DFT results

We ran optB86b-vdW on a (100)-oriented surface of Pt2Ni (I4/mmm) (8.1 Å thick film) (remark: doubtful: it includes the strain energy of another functional's geometry) and found that its surface energy is 2.44 J/m². When a (111)-oriented surface of alpha-polonium (11.4 Å thick film) is calculated with SOGGA (remark: doubtful: it includes the strain energy of another functional's geometry), the surface energy is 0.44 J/m². When Na2ThAs2 (P-3m1) is calculated with MACE-MPA-0 (machine-learned potential), the volume is 26.7 Å³ per atom. We ran DFT (PBEsol) on PtAg5 (Pm) and found that its density of states within about 0.4 eV of the Fermi level is 0.327 states/eV per atom. When Pb substituting for In in Au4InBi (Cmcm) (12.5% Pb) is calculated with r²SCAN+SOC (remark: doubtful), the density of states within about 0.4 eV of the Fermi level is 0.351 states/eV per atom. When a substitutional Ga impurity at the Al site in V2Ir3Al (P4/mmm) (1/4 substitution) is calculated with rVV10, the density of states within about 0.4 eV of the Fermi level is 0.786 states/eV per atom. We ran DFT-LDA on a substitutional Te impurity at the Sb site (site 1 of 3) in ordered InP0.625Sb0.375 (P1) (1/6 substitution) (remark: doubtful: it includes the strain energy of another functional's geometry) and found that its substitution energy is -0.01 eV. When a (100)-oriented surface of CaRhAsF (P4/nmm) (10.0 Å thick film) is calculated with DFT (PBEsol), the density of states within about 0.2 eV of the Fermi level is 0.227 states/eV per atom. When a substitutional Au impurity at the Pt site in Ba2PtZn2 (C2/m) (1/6 substitution) is calculated with hybrid DFT (HSE06), the substitution energy is 0.65 eV. We ran EAM (force field) on a (10-11)-oriented surface of Pd4Ag (R-3m) (4.8 Å thick film) and found that its surface energy is 1.60 J/m². We ran DFT (PBEsol) on Au2ZnGeS4 (Pmn21) and found that its mean electron mass is 0.36 electron masses. When the (100) surface of URh2Ge2 (P4/nmm) (6.2 Å film) is calculated with DFT (PBEsol) (remark: not the ground state; doubtful: the cell's symmetry or starting geometry may have kept it from a lower structure), the net moment is 0.52 μB per atom. When a thin (110)-oriented layer of Ti4RhAg (thickness ≈ 8 Å, Cu substituted for the outermost Rh) is calculated with hybrid DFT (HSE06), the density of states within about 0.2 eV of the Fermi level is 0.432 states/eV per atom, the spin polarisation near the Fermi level is -4.37 % and the largest spin moment on one atom is 1.205 μB. When a (010)-oriented surface of YTaN2O (Pmc21) (18.4 Å thick film) is calculated with AM05, the electron affinity is 2.73 eV. When P substituting for O in LaLuCu2O2Se2 (P4mm) (1 in 8) is calculated with DFT (PBEsol), the calculated widest gap near the Fermi level is 0.407 eV and the calculated gap between filled and empty levels is 0.000 eV. We ran hybrid DFT (HSE06) on Ba substituting for Ca in CaNiAsN (P4/nmm) (1 in 8) and found that its substitution energy is 0.88 eV. When Ti4Bi3Sb (R3) is calculated with PET-MAD-S 1.6 (machine-learned potential), the energy of formation is -0.27 eV per atom. When a (001)-oriented surface of NpS2 (P4/nmm) (14.9 Å thick film) is calculated with PBEsol+SOC, the surface energy is 0.62 J/m². We ran PET-OMat-S (machine-learned potential) on a substitutional P impurity at the Te site in Hf3Te (P1) (1/8 substitution) and found that its substitution energy is -1.68 eV. We ran DFT (PBEsol) on a neutral H interstitial defect in HfTi3VN5 (Cm) (calculated in a cell of 30 atoms) and found that its density of states within about 0.4 eV of the Fermi level is 0.405 states/eV per atom. When a freestanding sheet of berndtite (tin(IV) sulfide) (P-3m1) (3L) is calculated with PBEsol+D3, the calculated smallest direct gap is 1.587 eV. When bulk SnS2 (CdI2 type (C6), P-3m1) is measured, the smallest direct gap is 2.88 eV (direct transition, optical absorption). We ran DFT (r2SCAN) on Sc3RuGa3Ge2 (P31m) and found that its lattice constant a is 6.665 Å and its lattice constant c is 4.061 Å. We ran PET-MAD-S 1.6 (machine-learned potential) on Pt2Ag (P21/m) and found that its volume is 15.9 Å³ per atom. When a (101)-oriented surface of CrIr (P4/mmm) (10.7 Å thick film) is calculated with vdW-DF (remark: doubtful), the work function is 4.89 eV. When a substitutional Mg impurity at the Na site in NaTlO2 (I41/amd) (1/8 substitution) is calculated with DFT (PBEsol), the substitution energy is -1.78 eV. We ran PET-OMat-S (machine-learned potential) on cubic trivanadium silicide and found that its volume is 13.0 Å³ per atom. In experiments on V3Si (Pm-3n), the volume is 13.30 Å³/atom (diffraction). We ran DFT (r2SCAN) on a neutral vacant Al site (site 3 of 4) in Sc2GaAl5N8 (Cm) (calculated in a cell of 32 atoms) and found that its calculated widest gap near the Fermi level is 1.789 eV. We ran DFT (r2SCAN) on Ba6RhPd (C2/m) and found that its lattice constant a is 7.800 Å, its lattice constant b is 13.77 Å and its lattice constant c is 7.792 Å. We ran DFT (r2SCAN) on a (010)-oriented surface of CoCu5Al4 (C2/m) (4.0 Å thick film) (remark: doubtful) and found that its density of states within about 0.2 eV of the Fermi level is 0.485 states/eV per atom. We ran DFT (PBEsol) on a (001)-oriented surface of calcium metagermanate (C2/c) (10.7 Å thick film) and found that its surface energy is 0.76 J/m². We ran hybrid DFT (HSE06) on a neutral vacant Al site (site 1 of 2) in In2AlN3 (R3) (calculated in a cell of 24 atoms) and found that its calculated widest gap near the Fermi level is 0.583 eV, its calculated gap between filled and empty levels is 0.583 eV, its net spin moment of the cell is 3 μB and its largest spin moment on one atom is 0.590 μB. We ran r²SCAN+rVV10 on VW2Cr3 (P4/mmm) and found that its density of states within about 0.2 eV of the Fermi level is 0.569 states/eV per atom.